Computed values

| crystal | symmetry | method | remark | magnetization M [μ_B/atom] | expt. |
|---|---|---|---|---|---|
| trigonal Hf2ON2 | P3m1, no. 156 | hybrid DFT (HSE06) | - | 0.00 | - |
| orthorhombic InLaO3 | Pnma, no. 62 | r²SCAN+rVV10 | - | 0.00 | - |
| orthorhombic Cu2Ir4B3 | Immm, no. 71 | DFT (r2SCAN) | - | 0.00 | - |
| rhombohedral Ir3Th | R-3m, no. 166 | DFT (PBE) | - | 0.00 | - |
| tetragonal AlReSi | P4/mmm, no. 123 | DFT (r2SCAN) | - | 0.00 | - |
| hexagonal Au4LaCs | P6/mmm, no. 191 | DFT (r2SCAN) | - | 0.00 | - |
| monoclinic Cr3VB4 | Cm, no. 8 | DFT (r2SCAN) | - | 0.00 | - |
| orthorhombic Nd4PO4I | Cmcm, no. 63 | DFT (r2SCAN) | 4f moments left out | 0.00 | - |
| monoclinic HgMgP2O7 | C2, no. 5 | DFT (r2SCAN) | - | 0.00 | - |
| tetragonal W5Ge3 | I4/mcm, no. 140 | DFT (r2SCAN) | - | 0.00 | - |
| tetragonal Ti2Ge2SbS | P4/nmm, no. 129 | DFT (r2SCAN) | - | 0.00 | - |
| Y2PBr2 | R-3m | vdW-DF3-opt2 | - | 0.00 | - |
| tetragonal CdAu3 | I4/mmm, no. 139 | DFT (PBE) | - | 0.00 | - |
| orthorhombic Hg2GeO4 | Fddd, no. 70 | r²SCAN+rVV10 | - | 0.00 | - |
| orthorhombic ThCaSi3 | Cmmm, no. 65 | r²SCAN+rVV10 | - | 0.00 | - |
| orthorhombic Pt2IrBa2 | Cmce, no. 64 | DFT (r2SCAN) | the magnetic order is undecided | 0.10 | - |
| Heusler FeCo2Ge | - | DFT (r2SCAN) | - | 1.50 | saturation moment per atom 1.425 μB (full-Heusler) |
| hexagonal AuPdBa | P63/mmc, no. 194 | r²SCAN+rVV10 | - | 0.00 | - |
| Sm3ReO8 | P21/c | DFT (r2SCAN) | 4f moments left out | 0.00 | - |
| KZr2TeS3 | I4/mmm | r²SCAN+rVV10 | - | 0.00 | - |
| orthorhombic SnGe2S6 | Ccce, no. 68 | vdW-DF3-opt2 | - | 0.00 | - |
| tetragonal Pd13Ca3Sb2 | I4/mmm, no. 139 | DFT (r2SCAN) | - | 0.00 | - |
| trigonal LaNa | P-3m1, no. 164 | BEEF-vdW | - | 0.00 | - |
| normal spinel Al2MgO4 | - | DFT (r2SCAN) | - | 0.00 | - |
| monoclinic HfLu2 | C2/m, no. 12 | DFT (r2SCAN) | - | 0.18 | - |
| IrCu4Ga | Cmmm | DFT (PBE) | - | 0.00 | - |
| orthorhombic RhCeSb | Pnma, no. 62 | DFT (r2SCAN) | - | 0.00 | - |
| monoclinic SrBa2TeO6 | C2/m, no. 12 | DFT (r2SCAN) | - | 0.00 | - |
| cubic perovskite SrCsF3 | - | DFT (r2SCAN) | - | 0.00 | - |
| tetragonal RuDySi | P4/nmm, no. 129 | DFT (r2SCAN) | 4f moments left out | 0.00 | - |
| monoclinic Cu3Bi3Tl2S7 | Cm, no. 8 | DFT (r2SCAN) | - | 0.00 | - |
| Li4Be2CO2 | R-3m | DFT (r2SCAN) | - | 0.00 | - |